We ran r2SCAN on Ti₄CN₃ (space group Pm-3m) (under an applied pressure of 5 GPa) and found that its volume is 9.5 Å³/atom.
We ran PBEsol on NaBaNbBiO₆ (space group F-43m) (under an applied pressure of 16 GPa) and found that its density of states within about 0.2 eV of the Fermi level is 0.163 states/eV per atom.
In experiments on Sr2ZnMoO6 (I4/m) at ambient pressure, the volume is 12.46 Å³/atom (diffraction). We ran PBE on Sr₂ZnMoO₆ (space group Fm-3m) (under an applied pressure of 5 GPa) and found that its volume is 12.5 Å³/atom.
When NiPS₃ (nickel phosphorus trisulfide) (space group C2/m) ((001) in-plane biaxial strain of +0.75%) is calculated with rVV10, the lowest optical phonon at the zone centre (negative if imaginary) is 105.0 cm⁻¹.
When Al2PAs (space group Cm) is calculated with GFN1-xTB (tight binding), the volume is 21.4 Å³/atom.
In the lab, unstrained SiC (4H, P63mc) shows a band gap of 3.26 eV (300 K). We ran HSE06@PBE on 4H-silicon carbide (space group P6₃mc) ((0001) in-plane biaxial strain of -1.6%) and found that its calculated band gap is 3.06 eV.
We ran HSE06 on an ultrathin sheet of Mo₃S₄Se₂ (remark: doubtful) and found that its electron affinity is 3.76 eV.
Measurements on HfSiO4 (amorphous) find a band gap of 6.0 eV. When HfSiO4 (space group Cmmm) is calculated with GW (G0W0 from PBE), the calculated band gap is 3.74 eV.
We ran PBEsol on ordered InSb₀.₅As₀.₅ (space group I-42d) and found that its volume is 31.1 Å³/atom.
We ran PET-OMat-S (machine-learned potential) on NiPd (space group P-6m2) and found that its lowest optical phonon at the zone centre (negative if imaginary) is 112.8 cm⁻¹.
When ZnHfO₃ (space group R3c) ((11-20) in-plane biaxial strain of -1%) is calculated with PBE, the mean electron mass is 0.39 m_e.
When YInN₂ (space group R-3m) (under an applied pressure of 4.5 GPa) is calculated with GW (G0W0 from PBE), the calculated smallest direct gap is 2.826 eV.
We ran LDA on ordered W₀.₅Mo₀.₅N (space group P3m1) ((0001) in-plane biaxial strain of +1.5%) and found that its strain normal to the (0001) plane is -0.862 %.
When InAl2N3 (space group Cmc21) is calculated with PET-OMat-S (machine-learned potential), the bulk modulus is 165 GPa.
We ran PBE on YScGa2N4 (space group Cm) and found that its lattice constant a is 10.52 Å, its lattice constant b is 3.144 Å, its lattice constant c is 5.751 Å, its density is 5.774 g/cm³, its mean distance to the nearest neighbour is 2.116 Å and its β of the conventional cell is 95.27 °.
We ran GFN1-xTB (tight binding) on In₂Ga₃P₄As (space group Imm2) (remark: without LO-TO splitting) and found that its top optical phonon is 372 cm-1.